Simulation summary

compound & symmetry & system & measured & theory & remark & resistivity at 300 K [μΩ cm] \\
\hline
face-centered cubic titanium & - & - & Ti (P63/mmc): resistivity 39 μΩ cm (polycrystal, 273 K, handbook value) & PBEsol & doubtful & 36.1 \\
NiAs-type scandium monotelluride & - & -1.2% uniaxial strain along [0001] & - & PBEsol & - & 47.3 \\
W2MoC3 & P-6m2 & - & - & r²SCAN & - & 11.4 \\
cubic scandium arsenide & Fm-3m & on the lattice of ScP & unstrained ScAs (Fm-3m): resistivity 219 μΩ cm (powder, 300 K, four-lead) & PBEsol & - & 10.4 \\
TiSb2 & I4/mcm & +1.5% biaxial strain in the (001) plane & - & r²SCAN & doubtful & 56.7 \\
body-centered cubic sodium & - & - & resistivity 4.2 μΩ cm (bcc, 273 K) & PBEsol & - & 3.6 \\
LaIr2Si2 & I4/mmm & - & - & PBEsol & - & 22.2 \\
L12 Pt3In & Pm-3m & - & - & PBEsol & - & 20.0 \\
dhcp gold & - & - & Au (fcc, Fm-3m): resistivity 2.2 μΩ cm (293 K) & PBEsol & - & 2.7 \\
hexagonal NbMoRuC & P-6m2 & - & - & PBEsol & - & 36.0 \\
bcc vanadium & - & at 8 GPa & V (Im-3m) at ambient pressure: resistivity 20 μΩ cm (293 K) & PBEsol & doubtful & 20.9 \\
trigonal NbTiCN & P3m1 & - & - & PBEsol & - & 36.4 \\
Mo2AsP & P-6m2 & - & - & PBEsol & - & 12.5 \\
Cr3Si-type Mo3Os & - & - & - & PBEsol & doubtful & 60.0 \\
face-centered cubic iridium & - & - & resistivity 5.26 μΩ cm (given as electrical conductivity) & r²SCAN & - & 4.7 \\
trigonal Ta3VC2 & P3m1 & - & - & PBEsol & - & 25.2 \\
Zr3Al & Pm-3m & - & resistivity 93 μΩ cm (293 K) & r²SCAN & - & 36.4 \\
AlB2-type TaB2 & P6/mmm & - & resistivity 14 μΩ cm (298 K, probably sintered sample) & PBEsol & doubtful & 9.5 \\
rhombohedral ordered Hf0.5Ti0.5N & R3m & - & - & PBEsol & - & 22.7 \\
HfWAlC & P-6m2 & - & - & PBEsol & - & 60.7 \\
alpha-Zr & P63/mmc & +2.4% uniaxial strain along [11-20], other dimensions held & unstrained Zr (P63/mmc): resistivity 41 μΩ cm (293 K, soft) & PBEsol & - & 55.2 \\
HfNbC2 & P4/mmm & on the lattice of TaNbC2 & - & r²SCAN & - & 16.5 \\
alpha-NiS & P63/mmc & -1.6% uniaxial strain along [1-100] & - & PBEsol & - & 40.5 \\
Nb2AlC MAX phase & - & - & resistivity 29 μΩ cm (300 K) & PBEsol & - & 16.3 \\
trigonal AgCuSn2 & P-3m1 & - & - & PBEsol & - & 8.0 \\
tetragonal Zr2Ag & I4/mmm & - & - & PBEsol & - & 26.5 \\
hexagonal TiMoCo6 & P-6m2 & - & - & PBEsol & - & 13.4 \\
cubic titanium nitride & Fm-3m & on the lattice of TiC & unstrained TiN (Fm-3m): resistivity 25 μΩ cm (bulk) & PBEsol & - & 20.3 \\
B2 ScCd & - & - & - & PBEsol & - & 22.2 \\
hexagonal beryllium & P63/mmc & -2.4% uniaxial strain along [0001] & unstrained Be (P63/mmc): resistivity 4 μΩ cm (298 K, conductivity) & r²SCAN & doubtful & 3.0 \\
C15 HfZn2 & - & +1.6% biaxial strain in the (001) plane & - & PBEsol & - & 71.2 \\
cubic palladium & Fm-3m & - & resistivity 11 μΩ cm (bulk) & r²SCAN & - & 9.7 \\